Calculated properties

crystal, symmetry, system, method, remark, result, experiment
CdZnTe2, R3m, -, GGA-PBEsol, -, shear modulus (Hill average) 17.88 GPa; Young's modulus (Hill average) 47.32 GPa; elastic constant C11 70.86 GPa; elastic constant C12 31.52 GPa; elastic constant C13 29.28 GPa, -
MgTiS3, R-3, -, PET-OMAD-S (machine-learned potential), -, shear modulus (Hill average) 31.21 GPa; Young's modulus (Hill average) 82.45 GPa; elastic constant C11 121.0 GPa; elastic constant C12 58.08 GPa; elastic constant C13 54.94 GPa; elastic constant C33 113.5 GPa, -
rock-salt NbC, Fm-3m, at 4 GPa, PET-OMAD-S (machine-learned potential), -, shear modulus (Hill average) 141.0 GPa; Young's modulus (Hill average) 363.0 GPa; elastic constant C11 577.1 GPa; elastic constant C12 137.8 GPa; elastic constant C44 104.0 GPa; Poisson's ratio (Hill average) 0.287, "NbC (B1, Fm-3m) at ambient pressure: shear modulus 188 GPa (300 K); NbC (Fm-3m) at ambient pressure: Young's modulus 580 GPa; NbC (fcc, Fm-3m) at ambient pressure: Poisson's ratio 0.21; NbC (rock salt, Fm-3m) at ambient pressure: C11 620 GPa (single crystal), C12 200 GPa (single crystal), C44 150 GPa (single crystal)"
CdZnSeTe, R3m, -, PET-OMAD-S (machine-learned potential), -, shear modulus (Hill average) 18.08 GPa; Young's modulus (Hill average) 48.11 GPa; elastic constant C11 71.53 GPa; elastic constant C12 32.17 GPa; elastic constant C13 32.79 GPa; elastic constant C33 90.69 GPa, -
rock-salt sodium fluoride, Fm3̄m, -, GGA-PBE, -, shear modulus (Hill average) 29.36 GPa; Young's modulus (Hill average) 72.31 GPa; elastic constant C11 90.93 GPa; elastic constant C12 21.87 GPa; elastic constant C44 26.34 GPa; Poisson's ratio (Hill average) 0.232, "shear modulus 30.7 GPa, Young's modulus 76.99 GPa (NaCl structure, polycrystal, 298 K, Voigt-Reuss-Hill average of single-crystal constants, from single-crystal elastic constants), C11 97.1 GPa (300 K), C12 23.8 GPa (NaCl type, single crystal, 300 K), C44 28.22 GPa (NaCl type, single crystal, 300 K, adiabatic), Poisson's ratio 0.24"
CdBeSSe, R3m, -, PET-OMAD-S (machine-learned potential), -, shear modulus (Hill average) 26.82 GPa; Young's modulus (Hill average) 70.64 GPa; elastic constant C11 96.81 GPa; elastic constant C12 41.58 GPa; elastic constant C13 42.11 GPa; elastic constant C33 141.5 GPa, -
boron nitride (BN), F4̄3m, -, GGA-PBEsol, -, shear modulus (Hill average) 388.5 GPa; Young's modulus (Hill average) 873.4 GPa; elastic constant C11 792.7 GPa; elastic constant C12 184.2 GPa; elastic constant C44 457.2 GPa; highest zone-centre vibration of the computed cell 1073 cm⁻¹, "shear modulus 405 GPa (cubic, polycrystal, 298 K), Young's modulus 909 GPa (cubic, polycrystal, 298 K), C11 820 GPa, C12 190 GPa, C44 480 GPa (cubic)"
sodium yttrium sulfide (NaYS₂), R3̄m, -, PET-OMAD-S (machine-learned potential), -, shear modulus (Hill average) 32.07 GPa; Young's modulus (Hill average) 78.49 GPa; elastic constant C11 104.1 GPa; elastic constant C12 28.12 GPa; elastic constant C13 23.87 GPa; elastic constant C33 73.14 GPa, -
Al₃In, Pm3̄m, -, PET-OMAD-S (machine-learned potential), -, shear modulus (Hill average) 16.73 GPa; Young's modulus (Hill average) 46.23 GPa; highest zone-centre vibration of the computed cell 228.0 cm⁻¹; energy of mixing from Al and In in the Fm-3m structure 132.5 meV/atom; Poisson's ratio (Hill average) 0.382; longitudinal speed of sound in a polycrystal 4.479 km/s, -
Mo2CoNi, Pmmm, -, SevenNet-0 (machine-learned potential), -, shear modulus (Hill average) 35.77 GPa; Young's modulus (Hill average) 102.7 GPa; Poisson's ratio (Hill average) 0.435; longitudinal speed of sound in a polycrystal 5.652 km/s; transverse speed of sound in a polycrystal 1.913 km/s; elastic Debye temperature 274.5 K, -
rock-salt sodium hydride, -, at 6 GPa, GGA-PBEsol, -, shear modulus (Hill average) 28.67 GPa; Young's modulus (Hill average) 70.89 GPa; elastic constant C11 91.88 GPa; elastic constant C12 21.26 GPa; elastic constant C44 24.93 GPa, -
NiIr₃, P4/mmm, -, PET-OMat-S (machine-learned potential), -, shear modulus (Hill average) 168.7 GPa; Young's modulus (Hill average) 424.7 GPa; elastic constant C11 547.4 GPa; elastic constant C12 155.1 GPa; elastic constant C13 212.0 GPa; elastic constant C33 403.0 GPa, -
rock-salt SrS, Fm-3m, at 1 GPa, GGA-PBEsol, -, shear modulus (Hill average) 35.87 GPa; Young's modulus (Hill average) 89.12 GPa; elastic constant C11 134.0 GPa; elastic constant C12 19.39 GPa; elastic constant C44 25.97 GPa, -
ZnTe, F-43m, at 3 GPa, PET-OMAD-S (machine-learned potential), -, shear modulus (Hill average) 23.24 GPa; Young's modulus (Hill average) 62.14 GPa; elastic constant C11 82.22 GPa; elastic constant C12 54.10 GPa; elastic constant C44 32.55 GPa; Poisson's ratio (Hill average) 0.337, "ZnTe (F-43m) at ambient pressure: shear modulus 23.4 GPa, Young's modulus 60 GPa (polycrystal, 298 K), Poisson's ratio 0.3 (isotropic average of measured elastic constants); ZnTe (cubic, F-43m) at ambient pressure: C11 71.3 GPa, C12 40.7 GPa, C44 30.8 GPa"
WMoCuAl₅, P4/mmm, -, EAM (force field), -, shear modulus (Hill average) 33.15 GPa; Young's modulus (Hill average) 89.29 GPa; elastic constant C11 128.0 GPa; elastic constant C12 97.79 GPa; elastic constant C13 79.30 GPa; elastic constant C33 113.5 GPa, -
zinc-blende gallium antimonide, F4̄3m, -1.2% biaxial strain in the (001) plane, GGA-PBEsol, -, "shear modulus (Hill average) 31.13 GPa; Young's modulus (Hill average) 78.61 GPa; energy relative to the unstrained cell 2.312 meV/atom; mean in-plane stress, positive in tension -1.041 GPa; Poisson's ratio (Hill average) 0.263; longitudinal speed of sound in a polycrystal 4.136 km/s", "unstrained GaSb (F-43m): longitudinal speed of sound 4.26 km/s (298 K); unstrained GaSb (sphalerite, F-43m): Young's modulus 76 GPa, Poisson's ratio 0.3; unstrained GaSb (zincblende, F-43m): shear modulus 35.4 GPa (isotropic polycrystal average)"
rock-salt YS, Fm-3m, -, MACE-MPA-0 (machine-learned potential), -, shear modulus (Hill average) 47.90 GPa; Young's modulus (Hill average) 122.0 GPa; elastic constant C11 216.8 GPa; elastic constant C12 26.31 GPa; elastic constant C44 29.07 GPa; Poisson's ratio (Hill average) 0.274, "shear modulus 48.88 GPa (NaCl type, polycrystal), Young's modulus 125.5 GPa (single crystal, isotropic average of ultrasonic single-crystal elastic constants), C11 250 GPa, C12 20 GPa, C44 30 GPa, Poisson's ratio 0.284 (NaCl type, polycrystal)"
K2S, Fm-3m, -, DFT-LDA, -, shear modulus (Hill average) 10.64 GPa; Young's modulus (Hill average) 27.76 GPa; elastic constant C11 39.71 GPa; elastic constant C12 15.60 GPa; elastic constant C44 9.79 GPa; highest zone-centre vibration of the computed cell 196.5 cm⁻¹, -
chalcopyrite silver gallium telluride, -, -, PET-OMAD-S (machine-learned potential), -, shear modulus (Hill average) 17.35 GPa; Young's modulus (Hill average) 46.23 GPa; elastic constant C11 61.86 GPa; elastic constant C12 39.34 GPa; elastic constant C13 38.42 GPa; elastic constant C33 57.93 GPa, -
zinc-blende aluminum phosphide, F4̄3m, +2.4% shear strain between [110] and [001], GGA-PBEsol, -, shear modulus (Hill average) 46.03 GPa; Young's modulus (Hill average) 117.3 GPa; energy relative to the unstrained cell 2.211 meV/atom; shear stress 1.444 GPa; Poisson's ratio (Hill average) 0.274, -
elpasolite K₂NaInF₆, -, -, CHGNet 0.3.0 (machine-learned potential), -, shear modulus (Hill average) 16.11 GPa; Young's modulus (Hill average) 41.93 GPa; elastic constant C11 66.31 GPa; elastic constant C12 19.71 GPa; elastic constant C44 12.53 GPa; Poisson's ratio (Hill average) 0.302, -
Al4PN3, P-43m, -, PET-OMAD-S (machine-learned potential), -, shear modulus (Hill average) 72.81 GPa; Young's modulus (Hill average) 189.3 GPa; highest zone-centre vibration of the computed cell 567.0 cm⁻¹; energy of mixing from AlP and AlN in the F-43m structure 262.8 meV/atom; Poisson's ratio (Hill average) 0.300; Vickers hardness (empirical estimate) 10.99 GPa, -
SrGaSiH, P3m1, -1% biaxial strain in the (0001) plane, GGA-PBEsol, -, shear modulus (Hill average) 46.35 GPa; Young's modulus (Hill average) 110.3 GPa; elastic constant C11 164.5 GPa; elastic constant C12 42.44 GPa; elastic constant C13 26.26 GPa; elastic constant C33 68.38 GPa, -
CaPbSe₂, P4/mmm, -, PET-OMAD-S (machine-learned potential), -, shear modulus (Hill average) 26.07 GPa; Young's modulus (Hill average) 66.17 GPa; highest zone-centre vibration of the computed cell 155.7 cm⁻¹; energy of mixing from CaSe and PbSe in the Fm-3m structure 11.81 meV/atom; Poisson's ratio (Hill average) 0.269; longitudinal speed of sound in a polycrystal 3.644 km/s, -
antifluorite Na2S, Fm-3m, -, GGA-PBEsol, -, shear modulus (Hill average) 18.30 GPa; Young's modulus (Hill average) 45.57 GPa; elastic constant C11 55.72 GPa; elastic constant C12 16.81 GPa; elastic constant C44 17.57 GPa, "C11 81.4 GPa (antifluorite), C12 33.4 GPa (antifluorite), C44 21.3 GPa (antifluorite)"
thallium bismuth sulfide (TlBiS₂), R3̄m, -, GGA-PBEsol, -, shear modulus (Hill average) 24.72 GPa; Young's modulus (Hill average) 63.22 GPa; elastic constant C11 87.27 GPa; elastic constant C12 26.36 GPa; elastic constant C13 35.03 GPa, -
Li, Fm-3m, -, PET-OMAD-S (machine-learned potential), -, shear modulus (Hill average) 6.42 GPa; Young's modulus (Hill average) 16.61 GPa; elastic constant C11 17.18 GPa; elastic constant C12 11.54 GPa; elastic constant C44 11.03 GPa; Poisson's ratio (Hill average) 0.294, "Li (bcc, Im-3m): shear modulus 4.3 GPa, Young's modulus 11.47 GPa (83 K), Poisson's ratio 0.36 (298 K)"
zinc-blende gallium arsenide, F4̄3m, -, GGA-PBEsol, -, shear modulus (Hill average) 43.01 GPa; Young's modulus (Hill average) 107.2 GPa; elastic constant C11 110.4 GPa; elastic constant C12 50.51 GPa; elastic constant C44 54.83 GPa, "shear modulus 46.6 GPa, Young's modulus 119 GPa (single crystal), C11 118.8 GPa (single crystal, 293 K, ultrasonic), C12 56.6 GPa (zincblende), C44 59.4 GPa (at room temperature, on a single crystal)"
cesium hexafluoroantimonate (CsSbF₆), R3̄, -, GGA-PBEsol, -, shear modulus (Hill average) 6.53 GPa; Young's modulus (Hill average) 16.44 GPa; elastic constant C11 24.33 GPa; elastic constant C12 5.94 GPa; elastic constant C13 3.78 GPa, -
beta-LiAl, Fd-3m, -, PET-OMAD-S (machine-learned potential), -, shear modulus (Hill average) 32.25 GPa; Young's modulus (Hill average) 78.74 GPa; elastic constant C11 68.52 GPa; elastic constant C12 36.21 GPa; elastic constant C44 51.08 GPa; Poisson's ratio (Hill average) 0.221, -
Ti₃CdN, Pm3̄m, -, PET-OMat-S (machine-learned potential), -, shear modulus (Hill average) 69.09 GPa; Young's modulus (Hill average) 179.3 GPa; elastic constant C11 245.9 GPa; elastic constant C12 98.64 GPa; elastic constant C44 66.20 GPa; Poisson's ratio (Hill average) 0.298, -
RuCuAl₄, I422, -, PET-OMAD-S (machine-learned potential), doubtful: the cell is unstable against strain in DFT, shear modulus (Hill average) 28.84 GPa; Young's modulus (Hill average) 78.82 GPa; elastic constant C11 133.4 GPa; elastic constant C12 125.4 GPa; elastic constant C13 50.20 GPa; elastic constant C33 169.7 GPa, -